Compound & Space group & Case & experimental value & Method & Remark & Result \\
\hline
Ca2GeSe4 & Pnma & - & - & r2SCAN+rVV10 & - & G-modulus 16 GPa; Young's modulus 41 GPa \\
zirconium silicon telluride & P4/nmm & - & volume = 21.58 Å³/atom (diffraction) & r²SCAN & - & atomic volume 23.3 Å3/atom \\
vanadium molybdenum oxide (V$_{2}$Mo$_{3}$O$_{12}$) & Pca2$_{1}$ & (010) facet, on: cation & - & r2SCAN+U & - & H$_{2}$O adsorption energy at a metal or metalloid cation site -1.12 eV; NH$_{3}$ adsorption energy at a metal or metalloid cation site -1.62 eV; E$_{ads}$(H$_{2}$O) − E$_{ads}$(NH$_{3}$) on a metal or metalloid ion 0.50 eV \\
YbSnCl4 & P2/m & - & - & r²SCAN & - & total magnetic moment per atom 0.00 μB per atom \\
Li6MgTe4 & Cmcm & gap: HSE06, wavelength: 589, thickness: 500 & - & r2SCAN+rVV10 with independent particles and HSE06's gap, where absorption reaches 1 per μm & 0.51 eV above the gap & optical absorption edge taken at α = 1 μm⁻¹ 3.75 eV \\
rubidium lithium oxide (RbLiO$_{2}$) & P2$_{1}$/c & - & - & r²SCAN & - & formation enthalpy -1.33 eV/atom \\
bismuth gold tantalum oxide (Bi$_{12}$AuTa$_{3}$O$_{28}$) & P1 & - & - & HSE06 & - & ρ 9.30 g/cm3 \\
titanium aluminum antimonide (Ti$_{4}$Al$_{2}$Sb) & P4/nmm & - & - & r²SCAN & - & total magnetic moment per atom 0.00 μB per atom \\
tantalum nickel sulfide (Ta$_{2}$NiS$_{6}$) & P$\bar{3}$1m & - & - & r2SCAN+rVV10 & - & sliding energy barrier 2.92 meV/Å²; interlayer sliding barrier (at the harder gap if there are two) 2.92 meV/Å² \\
LiOH & P4/nmm & - & formation enthalpy = -484.93 kJ/mol (298.15 K) & r2SCAN+D4 & - & formation enthalpy -1.66 eV/atom \\
Y5Ru3 & P4/mmm & - & - & r²SCAN & - & ρ 6.53 g/cm3; decomposition energy ΔE$_{d}$ (compound minus competing phases) 2 meV per atom; crystal binding energy relative to isolated atoms 5.26 eV/atom; density of states at the Fermi level 0.46 per eV per atom \\
Cd$_{3}$TeSe$_{2}$ & Fdd2 & - & - & HSE06 with spin-orbit coupling where it matters, at 300 K & - & valence-band DOS effective mass m$_{d}$* from HSE06 0.73 mₑ \\